Calculated properties

- Zr3Nb6Ge2C7 (R-3m, rhombohedral): r2SCAN, Reuss's bound at 300 K Reuss bulk modulus at 300 K by r2SCAN 220.5 GPa
- Li2ZnGa (F-43m, cubic): DFT (PBEsol) logarithmic mean energy of the phonons that couple 18.8 meV, London penetration depth without defects 31 nm, coherence length without defects 11129 nm, product of λ and the phonons' mean square energy 233 meV²
- Tl3AsTe3 (P1, triclinic): HSE06 hybrid DFT calculated band gap 0.8 eV
- spinel CdIn2S4: r2SCAN meta-GGA volume 23 Å³/atom; vs lab value: volume 22.48 Å³/atom (diffraction)
- TmRu3B2 (P6/mmm, hexagonal): r2SCAN, quasi-harmonic to first order mean linear thermal expansion at 300 K by r2SCAN 9.6 10⁻⁶/K, mean linear thermal expansion from 300 to 1000 K by r2SCAN 10.7 10⁻⁶/K, mean Grüneisen parameter at 300 K by r2SCAN 2.46, thermal pressure coefficient at 300 K by r2SCAN 6.83 MPa/K
- ZnBe4S5 (P2_1, monoclinic): r2SCAN's bands fitted to HSE06's (with spin-orbit coupling) band gap of the bands used, in HSE06 with spin-orbit coupling 4.76 eV
- Rh3CdIn2 (P-3m1): r2SCAN meta-GGA volume 16 Å³/atom
- GeBrF (Pna2_1, orthorhombic): r2SCAN+rVV10 highest vibration at Γ, without the longitudinal shift 434 cm⁻¹, strongest Raman line between 120 and 400 cm⁻¹ 200 cm⁻¹, scattering efficiency of the strongest Raman line between 120 and 400 cm⁻¹ 1115.7 10⁻⁹ per cm and steradian, scattering efficiency of all the Raman lines between 120 and 400 cm⁻¹, longitudinal ones aside 1637.2 10⁻⁹ per cm and steradian, share of the strongest Raman line between 120 and 400 cm⁻¹ in the spectrum's area 39 %
- Ca5Si2N6 (C2/m): r2SCAN meta-GGA electronic permittivity 4.78, lowest optical vibration at Γ -82 cm⁻¹, highest vibration at Γ, with the longitudinal shift 873 cm⁻¹
- V2Pd (P4/nmm, tetragonal): r2SCAN meta-GGA volume 14 Å³/atom
- Mo2Be (I4/mcm, tetragonal): r2SCAN meta-GGA density 8.57 g/cm³, energy above competing phases 76 meV/atom, cohesive energy 5.11 eV/atom, states at Fermi level 0.42 per eV per atom
- Li3Pd2Pt (P-3m1, trigonal): r2SCAN meta-GGA density 9.26 g/cm³, energy above competing phases 62 meV/atom, cohesive energy 3.53 eV/atom, states at Fermi level 0.39 per eV per atom